Computed values

CuAlTe2 in I-42d, +0.8% uniaxial strain along [100] by DFT-LDA -> calculated VBM–CBM gap 1.2 eV [experiment: unstrained CuAlTe2 (I-42d): band gap = 2.06 eV]